Computed values

NbTaSe5 [No. 6]
functional: DFT (r2SCAN)
ΔE_f: -0.50 eV per atom

Zn2CdO3 [No. 8]
functional: DFT (r2SCAN)
remark: doubtful: it includes the strain energy of another functional's geometry
ΔE_f: -1.45 eV per atom

Hf2CS2 [No. 139]
functional: PBE+D3(BJ)
ΔE_f: -0.91 eV per atom

InSc4N5 [No. 139]
functional: PET-OMAD-S (machine-learned potential)
ΔE_f: -1.62 eV per atom

SbB2N3 [No. 12]
functional: DFT-LDA
remark: doubtful: it includes the strain energy of another functional's geometry
ΔE_f: -0.56 eV per atom

MnCoFe4 [No. 6]
functional: PET-OMat-S (machine-learned potential)
ΔE_f: 0.03 eV per atom

η-Sn4Au [No. 68]
functional: DFT (r2SCAN)
ΔE_f: 0.03 eV per atom
experiment: Sn4Au (Aea2): formation enthalpy -39.5 kJ/mol (solution calorimetry)

Ag2LiH6 [No. 150]
functional: DFT (PBEsol)
ΔE_f: 0.21 eV per atom

HfSi5N8 [Pm]
functional: DFT (PBE)
remark: doubtful
ΔE_f: -1.06 eV per atom

SbNbP2Cl2 [No. 187]
functional: PBE+D3(BJ)
ΔE_f: -0.31 eV per atom

Ag2K3Rb3O2 [No. 47]
functional: PBE+D4
ΔE_f: -0.48 eV per atom

SnTeO4 [Cmmm]
functional: DFT (PBEsol)
ΔE_f: -1.23 eV per atom

iron telluride (FeTe) [No. 216]
functional: LAK
remark: not the ground state; doubtful: it includes the strain energy of another functional's geometry
ΔE_f: 0.43 eV per atom

LiScO2 [R-3m]
functional: SevenNet-l3i5 (machine-learned potential)
ΔE_f: -2.97 eV per atom

Pb2AsNbO6 [No. 25]
functional: LAK
remark: doubtful: it includes the strain energy of another functional's geometry
ΔE_f: -1.83 eV per atom

Mo3WO12 [No. 6]
functional: r2SCAN+rVV10
remark: doubtful: it includes the strain energy of another functional's geometry
ΔE_f: -2.10 eV per atom